Simulation summary

Ga2LiPd (Fm-3m) by PBEsol => average volume per atom 14 Å^3/atom; vs expt.: volume 13.87 Å³/atom (diffraction)